First-principles data

At the GGA-PBEsol level, trigonal ordered Mg$_{0.5}$Hg$_{0.5}$O (P3m1, trigonal) shows an atomic volume of 14.4 Å³/atom. According to GGA-PBEsol, TiAlO3 (R3c) has an atomic volume of 9.5 Å³/atom. According to GGA-PBEsol, orthorhombic FeCoNi$_2$ (Pmm2, orthorhombic) (+0.8% isotropic strain within the (010) plane) has an atomic volume of 10.6 Å³/atom. According to revPBE, Li2InPb (Fm-3m) has an atomic volume of 22.1 Å³/atom. According to GGA-PBE, cubic TiCo$_2$Bi (Fm$\bar{3}$m, cubic) has an atomic volume of 15.1 Å³/atom. At the vdW-DF-C09 level, trigonal Hf$_2$ZrSSe$_5$ (P3m1, trigonal) (+0.8% isotropic strain within the (0001) plane) shows an atomic volume of 24.5 Å³/atom. As measured, TiN (Fm-3m) has a volume of 9.49 Å³/atom (diffraction). According to LAK, rock-salt TiN (Fm-3m) has an atomic volume of 9.8 Å³/atom. At the GGA-PBEsol level, rhombohedral ordered In$_{0.5}$Al$_{0.5}$O (R$\bar{3}$m, rhombohedral) shows an atomic volume of 11.6 Å³/atom.